Formula; Symmetry; System; Method; Result; measured
Nowotny–Juza ZnLiAs; -; (001) biaxial strain, ε∥ = -3%, ε⊥ = 0; HSE06@PBE; calculated band gap 1.45 eV; unstrained ZnLiAs (F-43m): band gap 1.51 eV (300 K, optical absorption edge)
VTiB2; P4/mmm; -; MACE-MPA-0 (machine-learned potential); "shear modulus (Hill average) 143.3 GPa; Young's modulus (Hill average) 358.0 GPa; elastic constant C11 433.8 GPa; elastic constant C12 208.9 GPa; elastic constant C13 78.85 GPa; elastic constant C33 539.7 GPa"; -